monoclinic K$_4$Ge(P$_2$S$_6$)$_2$ (space group C2/c) | r2SCANh | volume: 26.8 Å^3/atom; vs observed: volume = 25.91 Å³/atom (293 K, diffraction)
orthorhombic LaTe$_3$ (space group Cmcm) | revTPSS | sound velocity, longitudinal: 3.04 km/s | transverse sound velocity v$_t$: 1.80 km/s | T$_{Debye}$: 177 K; vs observed: Debye temperature = 180.4 K (single crystal, calorimetric, relaxation calorimetry)